Simulation summary

compound; space group; system; method; remark; result; measured
Ba2ZnSbO6; Fm-3m, no. 225; -; SevenNet-0 (machine-learned potential); without LO-TO splitting; highest phonon wavenumber at q = 0 (without LO–TO splitting) 576 cm-1; -
MoRh; R-3m, no. 166; -; PET-OMAD-S (machine-learned potential); -; energy per atom referenced to the Pmma structure 167.1 meV per atom; -
MgNi2B2; I4/mmm, no. 139; -; MACE-MPA-0 (machine-learned potential); -; bulk modulus B_0 170 GPa; -
rock-salt TiC; Fm-3m; -; LDA; -; mean atomic volume 9.7 Å³ per atom; volume 10.13 Å³/atom (diffraction)
ilmenite NiTiO3; R-3; -1.5% uniaxial strain along [0001]; r2SCAN; not the ground state; "highest spin moment of any atom 1.653 μB; E_strained − E_unstrained 1.619 meV per atom; longitudinal stress in uniaxial tension (+) or compression (−) -3.439 GPa"; unstrained NiTiO3 (trigonal, R-3): ordered moment 2.2 μB (for Ni, 4.2 K)
Ca3SeC3; P-6m2, no. 187; -; PBEsol; -; lowest q = 0 optical phonon frequency ν_opt (minus sign if imaginary) 80.11 cm-1; -
Mg2OS; Pmmn, no. 59; -; r2SCAN; -; E_form -2.27 eV atom⁻¹; -
MgGa2HfO6; R3, no. 146; -; LDA; doubtful: it includes the strain energy of another functional's geometry; E_form -2.80 eV atom⁻¹; -
ZrAuCd2; P4/mmm; on the lattice of ZrAuIn2; OFR2; -; "near-Fermi-level density of states (DOS, window half-width ≈ 0.2 eV) 0.951 states/eV per atom; average v_F 4.041 10⁵ m/s"; -
TiPtAl5; P4/mmm; -; SG4; -; mean atomic volume 16.2 Å³ per atom; -
PtCoNi2Si2; P4mm, no. 99; -; RPA@r2SCAN; -; E_form -0.42 eV atom⁻¹; -
LiAg2Si; Fm-3m, no. 225; same cell size and shape as LiCu2Si; AM05; -; lowest q = 0 optical phonon frequency ν_opt (minus sign if imaginary) 187.5 cm-1; -
ScGa2AlO6; C2/m, no. 12; -; PBEsol; -; hole effective mass (harmonic mean over directions) 1.079 mₑ; -
NiSbAs; Pmn21; -; PBEsol; without LO-TO splitting; highest phonon wavenumber at q = 0 (without LO–TO splitting) 268 cm-1; -
ordered InAl0.5Ga0.5Se3; P1, no. 1; 6 GPa; r2SCAN; -; theoretical smallest valence-to-conduction band gap at the same k-point 1.556 eV; -
CaLaNiCu; Amm2; -1.5% uniaxial strain along [001]; PBEsol; without LO-TO splitting; highest phonon wavenumber at q = 0 (without LO–TO splitting) 185 cm-1; -
ordered Ba0.5Sr0.5GaAl; P4mm, no. 99; -; r2SCAN; -; "basal-plane resistivity due to electron-phonon scattering at 300 K 25.74 uOhm cm; ρ_c (phonon-limited, 300 K) 298.1 uOhm cm; electron-phonon coupling strength λ 0.210; electronic mean free path at T = 300 K 14.57 nm"; -
LaRhP; I4_1md, no. 109; -0.8% [110] uniaxial strain; PBEsol; without LO-TO splitting; highest phonon wavenumber at q = 0 (without LO–TO splitting) 336 cm-1; -
Ca2MgO3; Immm, no. 71; 3 GPa; r2SCAN+D4; without LO-TO splitting; highest phonon wavenumber at q = 0 (without LO–TO splitting) 496 cm-1; -
LaAuZnP2; P3m1, no. 156; -; LDA; -; near-Fermi-level density of states (DOS, window half-width ≈ 0.2 eV) 0.070 states/eV per atom; -
MnAs4; P-1; -; r2SCAN; -; maximum zone-centre phonon frequency ω_max of the modelled cell 320.2 cm-1; -
Cs2MgSnCl6; Fm-3m, no. 225; -; PBEsol; -; "C44 10.47 GPa; Poisson's ratio (Hill) 0.297; polycrystalline P-wave velocity 3.760 km s⁻¹; polycrystalline transverse sound velocity 2.019 km s⁻¹; Debye temperature from elastic constants 217.9 K"; -
Ni3Au2Bi; P-6m2, no. 187; -; BEEF-vdW; -; theoretical E_gap 0.00 eV; -
NiO; R-3m, no. 166; -; WC+U; -; highest spin moment of any atom 1.729 μB; ordered moment 2 μB (rhombohedral, for Ni, neutron diffraction)
ordered Zr0.75Ti0.25Se0.5Te1.5; P2/m, no. 10; (001) biaxial strain, ε = +1%; r2SCAN+D3(BJ); -; "cell parameter a 9.515 angstrom; b lattice parameter 3.922 angstrom; c 9.428 angstrom; ρ 5.877 g/cm^3; ⟨d_NN⟩ 2.764 angstrom; shortest Se–neighbor distance in the first coordination shell 2.682 angstrom"; -
NiGe2; Fm-3m, no. 225; -; r2SCAN; -; maximum zone-centre phonon frequency ω_max of the modelled cell 236.9 cm-1; -
AuAsS2; P-1, no. 2; -; PBEsol; -; mean atomic volume 23.3 Å³ per atom; -
antiperovskite Co4N; -; -; r2SCAN; -; "cell parameter a 3.705 angstrom; ρ 8.152 g/cm^3; ⟨d_NN⟩ 2.006 angstrom; mean interatomic distance between cobalt and its 2 nearest neighbouring atoms 2.044 angstrom"; a = 3.738 Å
CdHe2TiF6; Fm-3m, no. 225; -; r2SCAN; doubtful; electron effective mass 9.02 mₑ; -
stannite Cu2CdSiTe4; I-42m, no. 121; -; PET-OMAD-S (machine-learned potential); -; mean atomic volume 27.5 Å³ per atom; -
Ag2CdSiSe4; I-42m, no. 121; -; PBEsol; -; "polycrystalline shear modulus in the Voigt-Reuss-Hill approximation 15.45 GPa; VRH Young's modulus 42.59 GPa; C11 71.10 GPa; C12 51.83 GPa; C13 51.64 GPa"; -
Zn2SnO4; I4_1/amd, no. 141; 9 GPa; SCAN+rVV10; -; mean atomic volume 10.0 Å³ per atom; -